We ran r2SCAN meta-GGA on low-pressure Mg3BN3 and found that its volume is 12 Å³/atom. When it is measured, the volume is 12.46 Å³/atom (diffraction).